Task: estimate the r2SCAN+rVV10 result for monoclinic zirconium dioxide (No. 14).
Answer: cell volume per atom 11.7 Å³/atom
In experiments on it, the volume is 11.74 Å³/atom (diffraction).

Task: estimate the r2SCANh result for defect chalcopyrite zinc gallium selenide.
Answer: cell volume per atom 24.1 Å³/atom

Q: What does r2SCAN+D4 give for AsHBr2 (No. 4)?
A: The cell volume per atom is 24.5 Å³/atom.

Task: estimate the r2SCAN+rVV10 result for Li5AgAs2 (R3m).
Answer: cell volume per atom 14.8 Å³/atom